Crystal & Space group & Method & Result & experiment \\
\hline
CsGeI3 (caesium germanium iodide) & No. 160 & HSE & theoretical smallest direct band-gap energy Eg,dir 1.09 eV & band gap = 1.63 eV \\
F3 Mg3 N1 & No. 221 & GGA-PBE & volume 11.1 A^3/atom & volume = 10.71 Å³/atom (diffraction) \\